Calculated properties

According to r2SCAN+D4, W has a G (polycrystalline average) of 165 GPa, a Young's modulus of a randomly oriented polycrystal of 424 GPa, a Poisson's ratio (polycrystalline average) of 0.284, a c11 of 565 GPa, a c12 of 207 GPa and a c13 of 207 GPa. When it is measured, the shear modulus is 160 GPa (bcc, polycrystal), the Young's modulus is 405 GPa (293 K), the Poisson's ratio is 0.28 (bcc), the C11 is 522.4 GPa (single crystal, 300 K) and the C12 is 205.1 GPa (295 K, ultrasonic interferometry). At the vdW-DF3-opt2 level, H-phase Ti2CS shows a G (polycrystalline average) of 140 GPa, a Young's modulus of a randomly oriented polycrystal of 338 GPa, a Poisson's ratio (polycrystalline average) of 0.203, a c11 of 346 GPa, a c12 of 102 GPa and a c13 of 111 GPa. Experiment gives Ti2CS (P63/mmc) a shear modulus of 128 GPa (hexagonal MAX phase, polycrystal, 298 K, sound velocities), a Young's modulus of 290 GPa (hexagonal 211 MAX phase, ceramic, 300 K, ultrasonic echo-pulse) and a Poisson's ratio of 0.16 (211 MAX phase).